w-BN (P63mc) by PBEsol -> frequency of the lowest Γ-point optical mode (negative values denote imaginary frequencies) 468.5 cm^-1, one-third of the trace of the high-frequency dielectric tensor 4.635; vs measured: BN (F-43m): electronic permittivity = 4.5
SrHgPI (Pmm2) by r2SCAN+D3(BJ)-ATM -> frequency of the lowest Γ-point optical mode (negative values denote imaginary frequencies) 41.07 cm^-1
LiAsO2 (P4mm) by rev-vdW-DF2 -> frequency of the lowest Γ-point optical mode (negative values denote imaginary frequencies) -131.2 cm^-1
CoCu (Cm) by MEAM (force field) -> frequency of the lowest Γ-point optical mode (negative values denote imaginary frequencies) 131.7 cm^-1